Calculated properties

Ga3Al2N3As2 (Cm) / TASK (remark: doubtful: the gap is so narrow that the bands may be inverted) / orientationally averaged effective hole mass (harmonic average) 0.361 mₑ
In6TeSe2S3 (P3m1) / optPBE-vdW / volume 31 Å³/atom
ZrCrIr6 (P4/mmm) / DFT-LDA / near-Fermi-level density of states (DOS, window half-width ≈ 0.2 eV) 0.657 states/eV per atom / near-EF spin polarization 15.95 % / GH 200.8 GPa / aggregate Young's modulus Y (VRH) 502.9 GPa / elastic constant C11 604.2 GPa / elastic constant C12 150.3 GPa
Lu6O3N2 (C2/m), ε_biax = +1.5% in the (100) plane / HSE06 hybrid DFT / computed E_gap 0.0 eV
Pb3Be3S2Se4 (Cm), uniaxially strained by +1.5% along [010], zero transverse strain / PBEsol+D3(BJ) / E(ε) − E(0) 1.177 meV/atom / applied uniaxial stress (σ > 0 for tension) 1.112 GPa
Mg2Au2Ga (Fdd2) / r2SCAN meta-GGA / theoretical density 9.201 g/cm³ / mean nearest-neighbor separation 2.681 Å / cell parameter a 9.570 Å / lattice constant b 14.21 Å / c-axis lattice parameter 5.440 Å / d_min(Au–any atom) 2.582 Å
Cu6BiSn (P-6m2) / HISS / volume 15 Å³/atom
RuCo2Ni (Cm), at 8 GPa / r2SCAN meta-GGA / computed E_gap 0.0 eV
C9H5N (P-1), ε_biax = +0.75% in the (001) plane / r2SCAN+D3(BJ) / volume 11 Å³/atom [measured: unstrained C9H5N (P-1): volume = 11.28 Å³/atom (120 K, diffraction)]
DyAgCu4 (F-43m), -2% biaxial strain in the (111) plane / HSE06 hybrid DFT / computed E_gap 0.0 eV
Cs4RbAuO2S (P4/mmm) / SevenNet-0 (machine-learned potential) / bulk modulus B0 19 GPa
B2PSb (P3m1) / PET-MAD-S 1.6 (machine-learned potential) / enthalpy of formation 0.1 eV per atom
YRh2B2C (I4/mmm), at 5 GPa / PET-OMat-S (machine-learned potential) / softest optical mode frequency at q = 0 (negative if unstable) 93.76 cm-1
MgGa2SnO6 (R3) / r2SCAN meta-GGA / volume 10 Å³/atom
Be2Hg3Se2Te3 (R3m) / PET-OMat-S (machine-learned potential) / bulk modulus B0 41 GPa
C6H4F8N2O6 (P-1), at 0.5 GPa / HSE06+D3 / distance from hydrogen to the furthest atom in its first coordination sphere 1.091 Å / volume change -4.050 %
stannite Cu2CdSnS4 / PBEsol+D3(BJ) / enthalpy of formation -0.5 eV per atom
InScPt2Ga2 (P-3m1) / DFT-LDA / near-Fermi-level density of states (DOS, window half-width ≈ 0.2 eV) 0.459 states/eV per atom
HfSiSe (P4/nmm), ε_biax = -1% in the (100) plane / r2SCAN meta-GGA / softest optical mode frequency at q = 0 (negative if unstable) 94.88 cm-1
orthorhombic PbCl2 / r2SCAN meta-GGA / distance from lead to the furthest atom in its first coordination sphere 3.136 Å
Zr3Rh2PdAlIn2 (Amm2), ε_biax = +1% in the (001) plane / r2SCAN meta-GGA / distance from aluminum to the furthest atom in its first coordination sphere 3.134 Å / out-of-plane strain ε⊥ for the (001) orientation -0.901 %
Hf3ZrSb2As2 (P-3m1), P-3m1 order with 20% unlike pairs / PET-MAD-S 1.6 (machine-learned potential) / enthalpy of formation -1.0 eV per atom
USbTe (I4/mmm) / PET-OMat-S (machine-learned potential) / softest optical mode frequency at q = 0 (negative if unstable) 50.31 cm-1
C7H4NiO2S7 (C2/c) / rVV10 / orientationally averaged effective hole mass (harmonic average) 3.930 mₑ
Ta6VCrMn8 (I4/mmm) / GGA-PBEsol / softest optical mode frequency at q = 0 (negative if unstable) 63.93 cm-1
InNi8CuSn2 (P3m1) / vdW-DF-cx (remark: doubtful: it includes the strain energy of another functional's geometry) / enthalpy of formation 0.0 eV per atom
Ge3Si2C (P3m1) / PET-OMAD-S (machine-learned potential) (remark: without LO-TO splitting) / highest phonon wavenumber at q = 0 (without LO–TO splitting) 712 cm-1
Nb3Ru5Ir4 (Pmmm), fixed Nb3Ru5Co4 cell / DFT-LDA / near-Fermi-level density of states (DOS, window half-width ≈ 0.4 eV) 0.728 states/eV per atom
Ag2CO3 (P21/m), uniaxial strain ∥ [100]: +1.5% / GGA-PBEsol / E(ε) − E(0) 0.148 meV/atom / applied uniaxial stress (σ > 0 for tension) 0.479 GPa
LuNiZn4 (F-43m) / rMS-RPBEl / enthalpy of formation -0.2 eV per atom
Mo4Ru3Al (Pmmm) / DFT-LDA (remark: doubtful: it includes the strain energy of another functional's geometry) / enthalpy of formation 0.2 eV per atom
Mn3GeSn2 (P6/mmm), FM state / optB88-vdW / near-Fermi-level density of states (DOS, window half-width ≈ 0.4 eV) 0.706 states/eV per atom / near-EF spin polarization -9.98 % / maximum spin magnetic moment on a single atom 2.376 μB